According to PET-OMat-S (machine-learned potential), InAl₆ in C2/m has a formation energy of 0.1 eV per atom. According to r2SCAN, B₄Si in R3̄m has a ρ of 2.548 g/cm3, a mean nearest-neighbor separation of 1.840 angstrom, a unit cell dimension a of 6.217 angstrom, a cell length c of 12.50 angstrom and a first-shell ⟨d⟩ at the Si site of 2.074 angstrom. When it is measured, the density is 2400 kg/m³, or 2.4 g/cm³ and a = 6.35, c = 12.69 Å (rhombohedral, B4C type, hexagonal axes). At the AM05 level, MnP-type NiSi in Pnma (+1% uniaxial strain along [010]) shows a volume per atom of 12 A^3/atom. In experiments on unstrained NiSi (Pnma), the volume is 12.15 Å³/atom (diffraction). According to PBE, Na₂CeTe₂F in Cmmm has a magnetic moment of 0.2 μ_B/atom.